crystal, symmetry, system, experimental value, theory, remark, result
tetragonal Fe2CuSr3O6, "P4/mmm, no. 123", -0.8% biaxial strain in the (001) plane, -, GGA-PBEsol, -, a-axis lattice constant 3.824 angstrom; c 10.44 angstrom; volumetric mass density 5.811 g/cm³; nearest-neighbor distance averaged over all atoms 2.072 angstrom; d_min(O–first shell) 1.912 angstrom; longest O–neighbour distance in the first coordination sphere 1.913 angstrom
rhombohedral GaBAs2, "R3m, no. 160", "+3% biaxial strain in the (0001) plane, other dimensions held", -, GGA-PBEsol, doubtful: the gap is so narrow that the bands may be crossed or inverted, calculated E_g^dir 0.084 eV
CuIn2, Amm2, at 2 GPa, -, MS2, -, calculated band gap E_g 0.0 eV
ReFe9, P-6m2, -, -, PET-OMat-S (machine-learned potential), -, lowest zone-center optical phonon frequency (negative if imaginary) 42.51 1/cm
Cu3Au-type Pt3Mn, -, at 3 GPa, Pt3Mn (Pm-3m) at ambient pressure: ordered moment 3.6 μB (for Mn), r²SCAN, -, DOS within ~0.2 eV of E_F 0.701 states/eV per atom; average electron speed at the Fermi level 4.811 10⁵ m/s; spin polarization near E_F 21.87 %; maximum site-projected spin moment 4.028 μ_B
hexagonal Ti2SiGe, "P-6m2, no. 187", -2.4% biaxial strain in the (0001) plane, -, optB88-vdW, -, average electron speed at the Fermi level 2.951 10⁵ m/s; mean biaxial stress (tension positive) -2.528 GPa
PbCdHgSn2S5, I4mm, -, -, GGA-PBE, -, N(E_F) 0.177 states/eV per atom
V2O5, I4/mmm, at 16 GPa, V2O5 (Pmmn) at ambient pressure: volume 12.91 Å³/atom (diffraction), GGA-PBEsol, -, mean atomic volume 14 Å³ per atom
rhombohedral NiMnRb2F6, "R3m, no. 160", -, -, PBE+U, -, mean atomic volume 16 Å³ per atom
orthorhombic SnPbTi2O6, "Pmm2, no. 25", -, -, GGA-PBE, -, DOS within ~0.2 eV of E_F 0.328 states/eV per atom; spin polarization near E_F 0.87 %; maximum site-projected spin moment 0.360 μ_B
rhombohedral Ga2Se2Te, "R3m, no. 160", -, -, MS2, -, DOS within ~0.2 eV of E_F 0.279 states/eV per atom
trigonal CdSiCS, "P3m1, no. 156", "-1.5% uniaxial strain along [0001], other dimensions held", -, GGA-PBE, -, directional harmonic mean hole mass ⟨1/m_h*⟩⁻¹ 0.476 mₑ; elastic strain energy 3.492 meV atom⁻¹; uniaxial tensile stress (negative in compression) -4.720 GPa
monoclinic GaInLi2O4, "C2/m, no. 12", -, -, vdW-DF, doubtful: it includes the strain energy of another functional's geometry, formation energy from the elements -1.9 eV atom⁻¹
ScLaCrGa6, F-43m, -, -, r²SCAN, -, magnetic moment per atom 0.3 μB/atom
B1 strontium monotelluride, -, -, -, GGA-PBE, -, directional harmonic mean hole mass ⟨1/m_h*⟩⁻¹ 0.345 mₑ
trigonal ZnCdTe2, "P3m1, no. 156", -, -, HSE06@PBE, -, calculated band gap E_g 1.5 eV